DFT results

Crystal & Space group & System & measured & Functional & Remark & Result \\
\hline
2H-gold & - & ε$_{biax}$ = -0.5% in the (11$\bar{2}$0) plane & unstrained Au (Fm-3m): band gap = 0 eV (a metal, no gap) & PBEsol+D3 & - & calculated bandgap energy 0.0 eV \\
Bi1 P3 Se2 Te4 & Imm2, #44 & external pressure of 4 GPa & - & r²SCAN & - & maximum distance from Se to its first-shell neighbors 3.126 Å; dilatation ΔV/V -7.789 % \\
CoPd3Ge2Si2 & Pm & - & - & PET-OMat-S (machine-learned potential) & without LO-TO splitting & highest Γ-point phonon frequency 368 cm⁻¹ \\
TaRuCN & P-6 & - & - & vdW-DF2 & - & calculated bandgap energy 0.0 eV \\
tantalum(IV) selenide & - & two-dimensional crystal, uniaxial Δa/a$_0$ = -0.75%, with a the shortest lattice vector & - & PBEsol & - & workfunction 5.5 eV \\
Mg-Ta compound Mg$_7$Ta & Fm$\bar{3}$m, #225 & +2% strain applied along the [001] axis & - & EAM (force field) & - & energy relative to the unstrained structure 0.892 meV atom⁻¹; longitudinal stress in uniaxial tension (+) or compression (−) 0.679 GPa \\
Ge1 S1 Se1 & - & two-dimensional crystal & - & LAK & - & calculated direct gap E$_g$,dir 1.273 eV \\
indium gallium arsenide In$_2$GaAs$_3$ & P3m1, #156 & P3m1 atomic arrangement with 17% mixed pairs & - & LDA & - & atomic volume 26 Å³/atom \\
B1 Ga1 N2 & P$\bar{6}$m2, #187 & - & - & r2SCAN+rVV10 & - & calculated bandgap energy 1.6 eV \\
Ir-Rh-Al compound IrRhAl & Pmmm, #47 & - & - & AM05 & - & Fermi-surface average of v$_F$ 3.982 10⁵ m/s \\
Ni-Mn compound NiMn & P4/mmm, #123 & - & - & PBE & doubtful & density of states within about 0.4 eV of the Fermi energy 0.941 states/eV per atom \\
Co-Ir-Al compound CoIrAl$_5$ & Cm, #8 & - & - & r²SCAN & doubtful: it includes the strain energy of another functional's geometry & E$_{form}$ -0.3 eV/atom \\
Al1 B2 N3 & P6$_3$/mmc, #194 & external pressure of 3 GPa & - & PBE+D3(BJ) & - & unit-cell parameter a 2.753 Å; length of lattice vector c 18.87 Å; density 2.430 g cm⁻³; mean nearest-neighbour distance 1.589 Å; minimum first-shell coordination distance d$_{min}$ of Al 1.589 Å; maximum distance from Al to its first-shell neighbors 1.589 Å \\
LaGaSc2O6 & R3 & - & - & r2SCAN+rVV10 & - & atomic volume 12 Å³/atom \\
phosphorus(III) iodide & R$\bar{3}$, #148 & -1.5% axial strain along [1$\bar{1}$00] at fixed cross-section & - & HSE06 & - & calculated bandgap energy 2.6 eV \\
CaF2-type Si$_2$Ni & - & - & volume = 13.17 Å³/atom (diffraction) & MACE-MPA-0 (machine-learned potential) & - & atomic volume 13 Å³/atom \\
hcp palladium & P6$_3$/mmc, #194 & - & Pd (Fm-3m): Debye temperature = 267 K; Pd (cubic, Fm-3m): longitudinal speed of sound = 4.64 km/s (0 K); Pd (fcc, Fm-3m): Poisson's ratio = 0.39 (298 K, annealed), transverse speed of sound = 1900 m/s & PBE & - & C$_{33}$ 249.3 GPa; C$_{44}$ 27.43 GPa; Poisson's ratio (Voigt–Reuss–Hill average) 0.402; longitudinal wave speed c$_L$ in a polycrystal 4.307 km s⁻¹; S-wave velocity of the polycrystalline material 1.741 km s⁻¹; Debye temperature derived from elastic moduli 236.1 K \\
Hf2Si2Ge3C & Fmm2 & - & - & PBE & - & density of states at the Fermi energy 0.463 states/eV per atom \\
ordered Hf$_{0.5}$Zr$_{0.5}$GeO$_4$ & Pmm2, #25 & - & - & PBE & - & effective mass of electrons 0.27 m0 \\
CaF2-type cobalt disilicide & - & +0.5% strain applied along the [111] axis & unstrained CoSi2 (Fm-3m): volume = 12.87 Å³/atom (diffraction) & PET-OMAD-S (machine-learned potential) & - & atomic volume 13 Å³/atom \\
ordered Hf$_{0.25}$Zr$_{0.75}$Se$_2$ & P$\bar{4}$m2, #115 & - & - & GFN1-xTB (tight binding) & - & atomic volume 24 Å³/atom \\
Nb1 S2 Se2 W1 & P3m1, #156 & - & - & PBE+D3(BJ) & - & unit-cell parameter a 3.286 Å; length of lattice vector c 12.34 Å; density 7.176 g cm⁻³; mean nearest-neighbour distance 2.478 Å \\
O7 Sc1 Si2 Y1 & C2, #5 & - & - & PBE & - & E$_{form}$ -3.2 eV/atom \\
ScCu2AlO4 & P-3m1 & - & - & r²SCAN & - & G$_{Hill}$ 60.39 GPa; Hill-averaged Young's modulus 161.3 GPa; C$_{11}$ 239.9 GPa; C$_{12}$ 83.51 GPa; C$_{13}$ 105.2 GPa \\
Pb2TiMnO6 & P4/mmm & - & - & PBE & doubtful: it includes the strain energy of another functional's geometry & E$_{form}$ -1.8 eV/atom \\
potassium yttrium copper oxide KYCu$_2$O$_4$ & Amm2, #38 & - & - & PBE & - & density of states within about 0.2 eV of the Fermi energy 0.260 states/eV per atom; spin polarisation near the Fermi level 19.54 % \\
ordered AlP$_{0.25}$Sb$_{0.25}$As$_{0.5}$ & I$\bar{4}$, #82 & ε$_{biax}$ = +1.6% in the (001) plane & - & PET-OMAD-S (machine-learned potential) & - & energy relative to the unstrained structure 3.626 meV atom⁻¹; mean in-plane stress (negative in compression) 1.510 GPa \\
Eu2CdSe3 & Pnma & - & - & PBE+U & - & magnetic moment per atom 2.3 Bohr magnetons per atom \\
B7 Ga1 P8 & Pmm2, #25 & - & - & GFN1-xTB (tight binding) & - & atomic volume 18 Å³/atom \\
Ca-Li compound CaLi$_2$ & I4/mmm, #139 & - & - & AM05 & without LO-TO splitting & highest Γ-point phonon frequency 307 cm⁻¹ \\
indium sesquitelluride & - & two-dimensional crystal, in-plane ε$_{xx}$ = ε$_{yy}$ = +1% & - & PBEsol+D3(BJ) & - & calculated bandgap energy 0.0 eV \\
D022 titanium trialuminide & - & ε$_{biax}$ = -1.5% in the (001) plane & - & MACE-MPA-0 (machine-learned potential) & - & atomic volume 15 Å³/atom \\